Computed values

InAl3S4 (P63mc) by rVV10 => ΔH_f -0.90 eV per atom
Ni9GaGe2 (P-3m1) by HISS => calculated band gap 0.00 eV
In2STeSe (Cc) by HSE06 (remark: doubtful: it includes the strain energy of another functional's geometry) => mixing energy relative to In2STe2 and In2SSe2 in the Imm2 structure 3.401 meV per atom
SiO2 (silica) (P6_322) by AM05 (remark: without LO-TO splitting) => highest-frequency Γ mode without LO–TO splitting 1245 cm-1; vs measured: SiO2 (rutile (stishovite), P42/mnm): highest zone-centre phonon 967 cm⁻¹ (Raman scattering)
Bi2O2Se (bismuth oxyselenide) (I4/mmm), +1.2% shear strain between [100] and [001] by DD-PBE0 => calculated minimum direct band gap 1.795 eV
InBi (indium bismuthide) (I4/m) by MACE-MPA-0 (machine-learned potential) => volume per atom 31.3 Å^3/atom; vs measured: InBi (P4/nmm): volume 29.88 Å³/atom (diffraction)
BaSrBiAsO6 (R3) by PBEsol => calculated band gap 1.74 eV
Li2ThSnSe4 (P2/m), -3% biaxial strain in the (001) plane by HSE06 => calculated band gap 1.03 eV